Calculated properties

Task: estimate the DFT (PBEsol) result for Ba3P2O2Se6 (P-3m1) (-0.75% biaxial strain in the (0001) plane).
Answer: energy relative to the unstrained cell 0.514 meV/atom and mean in-plane stress, positive in tension -0.420 GPa

Task: estimate the DFT (PBEsol) result for L12 TaRh<sub>3</sub>.
Answer: volume 14 Å³/atom
Experimentally, TaRh3 (Pm-3m) has a volume of 14.38 Å³/atom (diffraction).

Q: What does DFT (PBEsol) give for TaPt2 (Cmcm) (-0.75% uniaxial strain along [100])?
A: The lowest optical phonon at the zone centre (negative if imaginary) is -43.15 cm⁻¹.

Q: What does HSE06 hybrid DFT give for SrAg2Se2 (P-3m1)?
A: The calculated band gap is 1.4 eV.

Q: What does r2SCAN meta-GGA give for MgTiPdIn (#216)?
A: The volume is 18 Å³/atom.

Q: What does HISS give for Na2MgSnSe4 (I-4)?
A: The calculated smallest direct gap is 3.115 eV.

Task: estimate the PBEsol+D3 result for Cd2ZnSeTe2 (I-4m2) (remark: without LO-TO splitting).
Answer: highest zone-center phonon frequency 192 cm-1

Q: What does HISS give for Ca<sub>6</sub>S<sub>5</sub>Se (#12) (ε = -3% along [100], all other strain components zero)?
A: The calculated smallest direct gap is 4.332 eV.

Q: What does BEEF-vdW give for Ra<sub>2</sub>YAsO<sub>6</sub> (#225)?
A: The volume is 15 Å³/atom.

Task: estimate the r2SCAN+SOC result for HfZrIn (#129).
Answer: volume 23 Å³/atom

Task: estimate the r2SCAN0 result for AlGeTe (#166).
Answer: calculated smallest direct gap 1.927 eV

Task: estimate the r2SCAN+SOC result for BaLaIr<sub>2</sub>Ge<sub>2</sub> (#99).
Answer: volume 24 Å³/atom

Q: What does r2SCAN+D4 give for SiO<sub>2</sub> (silica) (#14) (+1.5% (100) biaxial strain)?
A: The mean electronic relative permittivity is 2.143 and the long-wavelength refractive index (mean over directions) is 1.464.
Measurements on unstrained SiO2 (quartz, P3121) find a refractive index of 1.553 (at 589.3 nm, 293 K). Measurements on unstrained SiO2 (α-quartz, P3121) find an electronic permittivity of 2.4.

Task: estimate the PET-MAD-S 1.6+D3(BJ) (machine-learned potential) result for HgZn<sub>5</sub>Se<sub>6</sub> (#156).
Answer: elastic constant C44 21.77 GPa, Poisson's ratio (Hill average) 0.318, longitudinal speed of sound in a polycrystal 3.969 km/s, transverse speed of sound in a polycrystal 2.052 km/s and elastic Debye temperature 239.1 K

Task: estimate the DFT (PBEsol) result for Ba<sub>3</sub>MgAg<sub>2</sub> (#123) (at the lattice parameters of Ca<sub>3</sub>MgAg<sub>2</sub>).
Answer: density of states within about 0.2 eV of the Fermi level 0.946 states/eV per atom, Drude plasma energy (mean over directions) 4.514 eV, Drude plasma energy (in the basal plane) 4.509 eV, Drude plasma energy (along c) 4.523 eV, resistivity times mean free path, ρλ (mean over directions) 11.78 10⁻¹⁶ Ω m² and resistivity times mean free path, ρλ (in the basal plane) 11.63 10⁻¹⁶ Ω m²

Task: estimate the RPA@PBEsol result for Fe<sub>3</sub>Sn<sub>2</sub>Pb (#187) (remark: doubtful: it includes the strain energy of another functional's geometry).
Answer: formation energy 0.1 eV/atom

Task: estimate the HSE06 hybrid DFT result for Cr2AlB (P63/mmc) (-1.6% uniaxial strain along [11-20]).
Answer: density of states within about 0.2 eV of the Fermi level 0.169 states/eV per atom, energy relative to the unstrained cell 0.968 meV/atom and uniaxial stress, positive in tension -2.620 GPa

Q: What does PET-OMat-S (machine-learned potential) give for PbMgZn<sub>2</sub>Se<sub>2</sub>Te<sub>2</sub> (#8)?
A: The bulk modulus is 32 GPa.

Task: estimate the revTPSS result for ZrRuAl (P-62m).
Answer: density of states within about 0.2 eV of the Fermi level 0.741 states/eV per atom

Task: estimate the PET-MAD-S 1.6 (machine-learned potential) result for ordered AlP<sub>0.5</sub>Sb<sub>0.5</sub> (#122).
Answer: formation energy -0.4 eV/atom

Q: What does DFT (PBEsol) give for CaNi4O8 (R-3m) (+1.5% biaxial strain in the (0001) plane)?
A: The lowest optical phonon at the zone centre (negative if imaginary) is 139.3 cm⁻¹.

Q: What does PBEsol+DMFT give for HfAl2Mn3 (P4/mmm) (+3.6% shear strain between [100] and [001])?
A: The largest lasting moment of a d shell in the paramagnet is 2.826 μB and the largest instantaneous moment of a d shell is 3.137 μB.

Task: estimate the r2SCAN meta-GGA result for YBiO<sub>2</sub>Se (#63).
Answer: hole mass (harmonic mean over directions) 0.632 m_e, highest zone-centre vibration of the computed cell 556.7 cm⁻¹ and energy of mixing from Bi2O2Se and Y2O2Se in the I4/mmm structure 9.706 meV/atom

Task: estimate the r2SCAN meta-GGA result for Ru2Al3 (I4/mmm).
Answer: density of states within about 0.2 eV of the Fermi level 0.239 states/eV per atom